ZrS2, sheet, -0.75% uniaxial strain along a shortest lattice vector by PBE0@PBE => theoretical direct gap E_g,dir 3.477 eV
TaMoAs2Cl2 (Cm), -2.4% strain applied along the [001] axis by LDA => average DOS within approximately ±0.2 eV of the Fermi level 0.480 states/eV per atom
TaNbP2 (Imm2), +1% uniaxial strain along [100], other dimensions held by PBE => average nearest-neighbour interatomic distance 2.545 angstrom, minimum first-shell distance around Nb 2.547 angstrom, longest Nb bond length in the first coordination shell 2.555 angstrom
LiYTe2 (R3m) by PBE => conduction-band effective mass 2.28 m₀
Li2PdH4 (I4/mmm) by HSE06@PBE => theoretical electronic band gap 2.09 eV
L12 AuCu3 (Pm-3m), +2.25% shear strain between [110] and [001] by PBE+D3 => average DOS within approximately ±0.2 eV of the Fermi level 0.277 states/eV per atom, average Fermi velocity 8.451 10⁵ m/s, E(ε) − E(0) 1.551 meV atom⁻¹
Sr2AlVO6 (P4/mmm) by PET-OMat-S (machine-learned potential) => elastic stiffness constant C44 120.8 GPa, Poisson's ratio ν_H in the Hill approximation 0.234, aggregate compressional wave velocity V_P 7.661 km/s, transverse wave speed c_T in a polycrystalline solid 4.513 km/s, θ_D from the mean sound velocity 661.0 K
Sn2S3Se (P3m1), +2% biaxial (0001) strain at constant perpendicular cell length by PBE+D3(BJ) => conduction-band effective mass 0.37 m₀
Cr3Si-type Nb3Pt, -1% (001) biaxial strain by r²SCAN => average DOS within approximately ±0.2 eV of the Fermi level 1.179 states/eV per atom, E(ε) − E(0) 5.350 meV atom⁻¹, ⟨σ_∥⟩ (tension positive) -4.779 GPa
PtSSe (P3m1), P3m1 configuration, 38% heteroatomic pairs by PBE+D3(BJ) => D_calc 9.187 g/cm3, average nearest-neighbour interatomic distance 2.450 angstrom, a 3.676 angstrom, unit-cell parameter c 18.91 angstrom
GaAlN2 (Pm) by HSE06@PBE => theoretical electronic band gap 3.07 eV
Mn3S2Se (I-4m2) by PET-OMat-S (machine-learned potential) (remark: not the ground state) => elastic stiffness constant C44 26.02 GPa, Poisson's ratio ν_H in the Hill approximation 0.339, aggregate compressional wave velocity V_P 4.599 km/s, transverse wave speed c_T in a polycrystalline solid 2.272 km/s, θ_D from the mean sound velocity 264.5 K
Ta2WMoS8 (Cm), +1.6% (001) biaxial strain by r²SCAN => average DOS within approximately ±0.4 eV of the Fermi level 0.369 states/eV per atom
TiTa (Cmmm), +1% (010) biaxial strain by EAM (force field) => atomic volume 18.1 Å^3/atom
CaFe4Sb12 (Im-3), on the lattice of SrFe4Sb12 by PBE => average nearest-neighbour interatomic distance 2.614 angstrom, average distance from the Ca site to its 12 nearest neighbors 3.422 angstrom
CeIr5 (P6/mmm) by r²SCAN => atomic volume 17.3 Å^3/atom; vs experimental value: volume = 17.43 Å³/atom (diffraction)
W4MoN5 (Cm), under an applied pressure of 12 GPa by r²SCAN => average DOS within approximately ±0.2 eV of the Fermi level 0.494 states/eV per atom
AsF5 (arsenic(V) fluoride) (I4/m), +1% biaxial (001) strain at constant perpendicular cell length by rev-vdW-DF2 (remark: doubtful) => average nearest-neighbour interatomic distance 1.776 angstrom, minimum first-shell distance around F 1.743 angstrom
AsAl2BN4 (Pm) by WC => conduction-band effective mass 0.95 m₀
double perovskite strontium copper tellurate by r²SCAN => net magnetic moment μ 0.10 Bohr magnetons per atom
ZnAs (Pbca), -1.2% uniaxial strain along [010] by PET-OMat-S (machine-learned potential) => E(ε) − E(0) 0.815 meV atom⁻¹, σ (uniaxial, tension positive) -1.048 GPa
HgMgSeTe (R3m) by HSE03 => theoretical electronic band gap 0.51 eV
ZnS (zinc(II) sulfide) (P6_3mc), +1.6% (11-20) biaxial strain by vdW-DF-C09 => harmonic average of the effective mass of holes over crystal directions 0.524 m₀; vs experimental value: unstrained ZnS (phase not stated): hole mass = 0.58 m_e
CoCu2 (P-3m1) by PBE => D_calc 8.877 g/cm3, average nearest-neighbour interatomic distance 2.518 angstrom, a 2.518 angstrom, unit-cell parameter c 6.340 angstrom, average distance from the Co site to its 12 nearest neighbors 2.537 angstrom
Pt2In3Al (Cmmm) by PBEsol => a 8.858 angstrom, lattice parameter b 12.54 angstrom, unit-cell parameter c 4.426 angstrom, D_calc 10.29 g/cm3, average nearest-neighbour interatomic distance 2.648 angstrom
ScB5P6 (Amm2) by PBE+D3(BJ) => atomic volume 15.5 Å^3/atom
Rb2PtF6 (rubidium hexafluoroplatinate(IV)) (P-3m1), fixed K2PtF6 cell by PBE => average nearest-neighbour interatomic distance 2.176 angstrom, average distance from the Rb site to its 12 nearest neighbors 2.973 angstrom
TiSi (Cmmm) by PBE => formation energy from the elements -0.53 eV atom⁻¹; vs experimental value: TiSi (Pnma): formation enthalpy = -39.2 kcal/mol (298 K)
MgCuP (Pnma) by LDA => frequency of the lowest Γ-point optical mode (negative values denote imaginary frequencies) 84.96 cm⁻¹
NbRu (P-6m2) by PBEsol => average DOS within approximately ±0.2 eV of the Fermi level 1.135 states/eV per atom, average Fermi velocity 4.130 10⁵ m/s
HgSe (F-43m), on the lattice of HgS by LDA => elastic stiffness constant C44 -0.14 GPa; vs experimental value: unstrained HgSe (F-43m): C44 = 23.07 GPa (0 K, 10 MHz ultrasonic pulse-echo)
InAgO (P4/mmm) by PBEsol+SOC => average DOS within approximately ±0.2 eV of the Fermi level 0.191 states/eV per atom, average Fermi velocity 6.181 10⁵ m/s